Simulation summary

When the (010) surface of MnPdTe4 in C2/m (8.0 Å film) is calculated with HSE, the magnetic moment is 0.58 μB per atom.
We ran r²SCAN on a W atom occupying a Co lattice site in B20 CoSi (1 in 16) and found that its lattice constant a is 4.430 Å, its mean distance from the doped site to its 13 nearest neighbours is 2.601 Å and its change in volume per atom is 3.227 %.
When the Pd-Hg compound PdHg in No. 198 is calculated with HSE12, the density of states within about 0.2 eV of the Fermi level is 0.309 states/eV per atom.
When the (10-10) surface plane of Hf-Cu-Al compound HfCu2Al in No. 194 (7.2 Å film) is calculated with r²SCAN, the work function is 4.01 eV.
We ran GGA-PBEsol on Lu2O2S in P-3m1 and found that its calculated widest gap near the Fermi level is 2.942 eV and its calculated gap between filled and empty levels is 2.942 eV. Measurements on it find an optical gap of 4.48 eV (at an unstated temperature, by diffuse reflectance, on a powder).
We ran r²SCAN on CoC (cobalt carbide) in No. 225 and found that its bulk modulus is 327 GPa.
We ran HSE on the Cu2GeS3(010) surface in No. 44 (5.5 Å film) and found that its calculated band gap is 0.94 eV. In the lab, bulk Cu2GeS3 (Cc) shows a band gap of 1.59 eV (exciton photoluminescence).
When the (100) surface plane of HfTa2N (hafnium tantalum nitride) in No. 129 (6.5 Å film) is calculated with r²SCAN, the mean distance to the nearest neighbour is 2.287 Å, the distance between the film's outermost nuclei is 4.990 Å and the shortest distance between two atoms is 1.980 Å.
When Sc5Sb4Se in No. 71 is calculated with r²SCAN, the lattice constant a is 4.094 Å, the lattice constant b is 5.814 Å and the lattice constant c is 20.55 Å.
When SrLaIr2Ga2 in P-3m1 is calculated with DFT-LDA, the density of states within about 0.2 eV of the Fermi level is 0.683 states/eV per atom.
We ran GGA-PBEsol on the (101) surface plane of Co5Si (cobalt silicide) in No. 123 (5.0 Å film) and found that its calculated band gap is 0.00 eV.
When the (100) surface plane of YGe (yttrium germanide) in No. 62 (3.9 Å film) is calculated with TM, the density of states within about 0.2 eV of the Fermi level is 1.152 states/eV per atom.
When KInH (potassium indium hydride) in No. 166 is calculated with GGA-PBEsol, the calculated band gap is 0.00 eV.
We ran GGA-PBEsol on the (100) surface plane of CaPdGa2Ge (calcium palladium gallium germanide) in No. 107 (6.2 Å film) and found that its surface energy is 1.03 J/m².
When the (10-10) surface plane of Li2BaMg2Si2 (lithium barium magnesium silicide) in No. 166 (5.2 Å film) is calculated with HSE (remark: doubtful), the work function is 2.68 eV.
When a Hg atom occupying an Al lattice site (next to 3 Ir, 2 Ni and 3 Rh) in Ir-Rh-Ni-Al compound IrRhNiAl3 in No. 156 (1 in 18) is calculated with r²SCAN (remark: doubtful), the substitution energy is 3.21 eV.